Calculated properties

Compound & Space group & System & Method & Remark & Result & lab value \\
\hline
Mo2S4SeTeW & - & atomically thin sheet, +3% equibiaxial in-plane strain & DFT-PBE & doubtful & VBM depth below vacuum 5.17 eV & - \\
Zn2TeSe & P-4m2 & +1% biaxial strain in the (100) plane, other dimensions held & DFT-PBE & without LO-TO splitting & highest optical phonon frequency at Γ 177 cm⁻¹ & - \\
PbCdTe2 & C2/m & -1.5% biaxial strain in the (001) plane & DFT-PBE & - & length of lattice vector a 14.59 Å; lattice parameter b 4.418 Å; lattice parameter c 7.852 Å; crystal density 7.659 g/cc; average distance from each atom to its closest neighbor 3.090 Å; distance from cadmium to the closest atom in its first coordination shell 3.028 Å & - \\
CGe2Sn9 & P3m1 & - & PET-MAD-S 1.6 (machine-learned potential) & - & elastic stiffness coefficient c44 17.60 GPa & - \\
Ca3Zr3In2N2 (calcium zirconium indium nitride) & P-4m2 & - & DFT-PBEsol & doubtful & DOS near EF (about ±0.2 eV) 0.467 states/eV per atom & - \\
Li4AlTaO6 (lithium aluminum tantalum oxide) & Amm2 & (100) in-plane biaxial strain of +1.5% & DFT-PBEsol & - & mh* (harmonic average over directions) 2.027 m_0; E_strain 1.444 meV atom⁻¹; mean in-plane stress σ∥ (positive = tensile) 1.818 GPa & - \\
Pt2Co2GeSi3 & Pm & - & SevenNet-0 (machine-learned potential) & - & Voigt–Reuss–Hill shear modulus 42.79 GPa; VRH Young's modulus 118.0 GPa & - \\
Pt5Pd3Si8 (platinum palladium silicide) & Pm & uniaxial strain ε = +1% along [001] & DFT-PBEsol & - & length of lattice vector a 5.546 Å; lattice parameter b 3.546 Å; lattice parameter c 12.05 Å; crystal density 10.64 g/cc; average distance from each atom to its closest neighbor 2.425 Å; distance from platinum to the closest atom in its first coordination shell 2.417 Å & - \\
FeCu & I41/amd & - & MACE-MPA-0 (machine-learned potential) & - & cell volume per atom 11.9 Å³/atom & - \\
HfPtSe2Te2 & - & atomically thin sheet & DFT (LDA) & doubtful & electron affinity 4.79 eV & - \\
Ir9Co2Zn6B5 (iridium cobalt zinc boride) & Pmm2 & - & DFT-PBE & - & net spin moment 0.02 μ_B/atom & - \\
MoS2Se2W & P-6m2 & at 2 GPa & PBE+D3(BJ) & - & cell volume per atom 17.9 Å³/atom & - \\
AgInO2 (silver indium oxide) & Pmma & - & DFT (LDA) & - & cell volume per atom 14.6 Å³/atom & AgInO2 (R-3m): volume = 14.63 Å³/atom (diffraction) \\
MgPbO2 & - & sheet & DFT-PBEsol & doubtful & VBM depth below vacuum 4.74 eV & - \\
InF3 (indium fluoride) & R-3c & R-3c starting geometry & vdW-DF-C09 & - & theoretical direct band gap 3.769 eV & band gap = 8.2 eV \\
AlB2-type B2Mo & - & - & MACE-MPA-0 (machine-learned potential) & - & softest optical mode frequency at q = 0 (negative if unstable) 332.1 cm⁻¹ & - \\
TiPtS4 (titanium platinum sulfide) & C2/m & - & DFT (r2SCAN) & - & effective mass of electrons 0.45 m_0 & - \\
GeIr2Pd2Si & P3m1 & - & PET-OMat-S (machine-learned potential) & - & cell volume per atom 15.3 Å³/atom & - \\
Pb2ZrTiO6 & P4mm & -2% uniaxial strain along [001] & DFT-PBE & - & length of lattice vector a 5.700 Å; lattice parameter c 4.345 Å; crystal density 7.641 g/cc; average distance from each atom to its closest neighbor 2.053 Å; distance from lead to the closest atom in its first coordination shell 2.543 Å; maximum first-shell bond length around lead 2.543 Å & - \\
K2S3 (potassium sulfide) & Cmc21 & - & DFT-PBEsol & - & maximum first-shell bond length around potassium 3.576 Å & - \\
MgZnO2 (magnesium zinc oxide) & Pmn21 & (001) in-plane biaxial strain of +0.8% & DFT (LDA) & - & theoretical electronic band gap 1.74 eV & Mg0.5Zn0.5O (alloy): band gap = 4.5 eV (film, metastable solid solution) \\
ZnCdTe2 & P-4m2 & - & SevenNet-l3i5 (machine-learned potential) & - & cell volume per atom 32.9 Å³/atom & - \\
RbCuPb2Cl6 (rubidium copper lead chloride) & P4/mmm & - & LAK & doubtful: it includes the strain energy of another functional's geometry & formation energy -1.11 eV atom⁻¹ & - \\
O2V(R) & - & uniaxial strain ε = -0.5% along [001] & PET-OMat-S (machine-learned potential) & doubtful: it relaxed to a cell whose proportions differ from the given one's by over 8% & cell volume per atom 10.3 Å³/atom & unstrained VO2 (P42/mnm): volume = 9.77 Å³/atom (diffraction) \\
rock-salt ZrN & Fm-3m & - & rVV10 & without LO-TO splitting & highest optical phonon frequency at Γ 466 cm⁻¹ & - \\
Tl3NSe3 & R3m & - & DFT-PBE & - & formation energy 0.11 eV atom⁻¹ & - \\
InP (indium phosphide) & R-3m & - & DFT-PBEsol & - & elastic stiffness coefficient c33 141.4 GPa; elastic stiffness coefficient c44 25.61 GPa & - \\
Br6GeK2Sn & Pm & - & DFT (r2SCAN) & doubtful & mh* (harmonic average over directions) 0.924 m_0 & - \\
NiAu4 intermetallic & Im-3m & - & WC & - & DOS near EF (about ±0.2 eV) 0.693 states/eV per atom & - \\
rock-salt SiC & Fm-3m & +2% biaxial strain in the (001) plane & DFT (r2SCAN) & - & DOS near EF (about ±0.2 eV) 0.141 states/eV per atom & - \\
CdGe2O6Zn & R3 & lattice fixed to that of CdZnSn2O6 & DFT-PBEsol & - & average distance from each atom to its closest neighbor 1.981 Å; average distance from the Ge site to its 6 nearest neighbors 1.993 Å & - \\
InGa2AlO6 (indium gallium aluminum oxide) & R3 & uniaxial strain ε = -2% along [0001] & MACE-MPA-0 (machine-learned potential) & - & cell volume per atom 10.2 Å³/atom & - \\